Calculated properties

titanium tin oxide TiSnO4 (I-4m2) by r²SCAN => volumetric mass density 5.032 g/cm^3, mean nearest-neighbour distance 1.989 Å, mean interatomic distance between titanium and its 6 nearest neighbouring atoms 1.984 Å, mean interatomic distance between tin and its 6 nearest neighbouring atoms 2.046 Å
CaPbF4 (P4/mmm) by r²SCAN => volumetric mass density 5.828 g/cm^3, mean nearest-neighbour distance 2.423 Å, mean interatomic distance between calcium and its 8 nearest neighbouring atoms 2.402 Å, mean interatomic distance between lead and its 8 nearest neighbouring atoms 2.530 Å
TiMo6 intermetallic (R-3m) by r²SCAN => volumetric mass density 9.477 g/cm^3, mean nearest-neighbour distance 2.692 Å, a-axis length 4.449 Å, c-axis length 19.12 Å, Ti-site bond length averaged over the 8 nearest neighbours 2.741 Å
cesium calcium phosphide CsCaP (P-62m) by r²SCAN => volumetric mass density 3.402 g/cm^3, mean nearest-neighbour distance 3.300 Å, a-axis length 8.656 Å, c-axis length 4.602 Å, Cs-site bond length averaged over the 12 nearest neighbours 3.623 Å
MoS2 (molybdenum disulphide) (R-3m) by rVV10 => volumetric mass density 4.821 g/cm^3, mean nearest-neighbour distance 2.453 Å, a-axis length 3.227 Å, c-axis length 18.34 Å, Mo-site bond length averaged over the 6 nearest neighbours 2.453 Å [experimental value: MoS2 (molybdenite, P63/mmc): density 5.06 g/cm³]
NaLiRaSnSe4 (I-4) by r²SCAN => volumetric mass density 4.856 g/cm^3, mean nearest-neighbour distance 2.709 Å, a-axis length 7.393 Å, c-axis length 8.642 Å, mean interatomic distance between lithium and its 4 nearest neighbouring atoms 2.615 Å, mean interatomic distance between sodium and its 4 nearest neighbouring atoms 2.910 Å
calcium yttrium scandium selenide Ca4YScSe6 (C2/m) by r²SCAN => volumetric mass density 4.348 g/cm^3, mean nearest-neighbour distance 2.855 Å, a-axis length 7.099 Å, length of lattice vector b 12.36 Å, c-axis length 7.098 Å, lattice parameter β (conventional cell) 109.7 °
M'-LuTaO4 (P2/c) by r²SCAN => volumetric mass density 9.772 g/cm^3, mean nearest-neighbour distance 1.966 Å, a-axis length 5.055 Å, length of lattice vector b 5.425 Å, c-axis length 5.233 Å, lattice parameter β (conventional cell) 96.06 ° [experimental value: a = 5.237, b = 5.424, c = 5.058 Å (M'-type fergusonite, P2/a, ceramic, P2/a setting, powder XRD, on the paper's own axes); LuTaO4 (phase not stated): density 9.75 g/cm³]
lanthanum copper fluoride LaCu5F8 (I-4m2) by HSE06 => volumetric mass density 4.598 g/cm^3, mean nearest-neighbour distance 1.895 Å, c-axis length 6.516 Å, Cu-site bond length averaged over the 4 nearest neighbours 2.296 Å
Sn3TiS7Te (P3m1) by rVV10 => volumetric mass density 4.399 g/cm^3, mean nearest-neighbour distance 2.607 Å, a-axis length 3.717 Å, c-axis length 23.86 Å, Ti-site bond length averaged over the 3 nearest neighbours 2.437 Å
magnesium tin bismuth arsenide Mg2Sn4BiAs3 (Cm) by PBEsol => volumetric mass density 6.264 g/cm^3, mean nearest-neighbour distance 2.810 Å, a-axis length 16.40 Å, length of lattice vector b 4.500 Å, c-axis length 6.880 Å, lattice parameter β (conventional cell) 90.99 °
Ca4BiTeSBr (I-4m2) by r²SCAN => volumetric mass density 4.238 g/cm^3, mean nearest-neighbour distance 2.993 Å, a-axis length 6.197 Å, c-axis length 12.42 Å, mean interatomic distance between tellurium and its 6 nearest neighbouring atoms 3.183 Å, mean interatomic distance between sulfur and its 6 nearest neighbouring atoms 3.020 Å
In6AlAs6Sb (R3m) by PBEsol => volumetric mass density 5.402 g/cm^3, mean nearest-neighbour distance 2.612 Å, a-axis length 4.305 Å, c-axis length 73.96 Å, As-site bond length averaged over the 4 nearest neighbours 2.620 Å
indium aluminum oxide InAlO3 (Pm-3m) by r²SCAN => volumetric mass density 6.397 g/cm^3, mean nearest-neighbour distance 1.985 Å, a-axis length 3.666 Å, In-site bond length averaged over the 12 nearest neighbours 2.592 Å
titanium platinum silicide TiPtSi (F-43m), +1% biaxial strain in the (001) plane by r²SCAN => volumetric mass density 8.824 g/cm^3, mean nearest-neighbour distance 2.549 Å, shortest bond length from Pt to its first coordination sphere 2.549 Å, distance from Pt to its farthest first-shell neighbor 2.549 Å, ε⊥ (normal to the (001) plane) -1.129 %
ordered AuAlSe0.5S1.5 (P1) by r²SCAN => volumetric mass density 6.557 g/cm^3, mean nearest-neighbour distance 2.354 Å, a-axis length 3.614 Å, length of lattice vector b 6.230 Å, c-axis length 7.506 Å, mean interatomic distance between sulfur and its 4 nearest neighbouring atoms 2.407 Å
Mg2CdC3N6 (C2/m) by r²SCAN => volumetric mass density 3.354 g/cm^3, mean nearest-neighbour distance 1.485 Å, a-axis length 5.807 Å, length of lattice vector b 10.06 Å, c-axis length 5.126 Å, lattice parameter β (conventional cell) 111.7 °
Sc2ZrZnCu2Al3 (Amm2) by r²SCAN => volumetric mass density 4.961 g/cm^3, mean nearest-neighbour distance 2.622 Å, a-axis length 3.958 Å, length of lattice vector b 11.60 Å, c-axis length 6.627 Å, Zn-site bond length averaged over the 9 nearest neighbours 2.663 Å
Cd3MgS2Te2 (R3m) by r²SCAN => volumetric mass density 4.778 g/cm^3, mean nearest-neighbour distance 2.588 Å, a-axis length 4.373 Å, c-axis length 42.86 Å, Mg-site bond length averaged over the 4 nearest neighbours 2.664 Å
Sc3In3BN7 (R3m) by r²SCAN => volumetric mass density 6.281 g/cm^3, mean nearest-neighbour distance 2.208 Å, a-axis length 3.159 Å, c-axis length 53.98 Å, B-site bond length averaged over the 6 nearest neighbours 2.055 Å
PtZn2Cu intermetallic (Cmmm) by r²SCAN => volumetric mass density 11.99 g/cm^3, mean nearest-neighbour distance 2.645 Å, a-axis length 5.368 Å, length of lattice vector b 7.227 Å, c-axis length 2.780 Å, Zn-site bond length averaged over the 12 nearest neighbours 2.674 Å
RhPt intermetallic (P4/mmm) by r²SCAN => volumetric mass density 17.07 g/cm^3, mean nearest-neighbour distance 2.736 Å, a-axis length 2.739 Å, c-axis length 3.865 Å, Rh-site bond length averaged over the 12 nearest neighbours 2.737 Å
Rb2Na4Ag2SO3 (Pm) by r²SCAN => volumetric mass density 3.611 g/cm^3, mean nearest-neighbour distance 2.297 Å, a-axis length 5.805 Å, length of lattice vector b 4.161 Å, c-axis length 10.64 Å, lattice parameter β (conventional cell) 90.02 °
BaSr2Mg2As4 (C2/m) by r²SCAN => volumetric mass density 4.397 g/cm^3, mean nearest-neighbour distance 2.817 Å, a-axis length 16.76 Å, length of lattice vector b 4.415 Å, c-axis length 7.340 Å, lattice parameter β (conventional cell) 113.2 °